Computed values

With DFT-r2SCAN, we obtain for Pt5GeSb [P4/mmm] a mean atomic volume of 16.9 Å3/atom.
Calculations on zirconium disilicide [Pnma, orthorhombic] with DFT-r2SCAN yield a mean atomic volume of 17.0 Å3/atom. In experiments on ZrSi2 (Cmcm), the volume is 16.71 Å³/atom (diffraction).
Calculations on Cu2Ti3P6TeO24 [R3, rhombohedral] with DFT-r2SCAN yield a mean atomic volume of 12.7 Å3/atom.
With DFT-r2SCAN, we obtain for Mg4In3Sn [Pmma] a mean atomic volume of 23.0 Å3/atom.
Calculations on Sr2MgZn4Si3 [P-4m2, tetragonal] with DFT-r2SCAN yield a mean atomic volume of 19.7 Å3/atom.
Calculations on Cs10CaSn12 [I-43m, cubic] with DFT-r2SCAN yield a mean atomic volume of 45.4 Å3/atom.
Calculations on PuOs3B2 [P6/mmm, hexagonal] with DFT-r2SCAN yield a mean atomic volume of 13.3 Å3/atom.
With DFT-r2SCAN, we obtain for LuCuSeS [P3m1, trigonal] a mean atomic volume of 21.0 Å3/atom.
With DFT-r2SCAN, we obtain for NaPb2ScO6 [R3] a mean atomic volume of 13.3 Å3/atom.
Calculations on orthorhombic tellurium hexafluoride with r²SCAN+rVV10 yield a mean atomic volume of 13.7 Å3/atom.
Calculations on Co4Si5 [P2_1/m, monoclinic] with DFT-r2SCAN yield a mean atomic volume of 11.9 Å3/atom.
Calculations on Rb2AgGdF6 [Fm-3m, cubic] with DFT-r2SCAN yield a mean atomic volume of 19.4 Å3/atom.
With r²SCAN+rVV10, we obtain for HgBeTe2 [Cm, monoclinic] a mean atomic volume of 27.9 Å3/atom.
With DFT-r2SCAN, we obtain for LaCeOs2P2O2 [P4mm, tetragonal] a mean atomic volume of 16.9 Å3/atom.
With DFT-r2SCAN, we obtain for VWCr2 [P4/mmm, tetragonal] a mean atomic volume of 13.2 Å3/atom.
Calculations on Na2Ge2S5 [Cmcm] with DFT-r2SCAN yield a mean atomic volume of 24.5 Å3/atom. As measured, it has a volume of 24.11 Å³/atom (diffraction).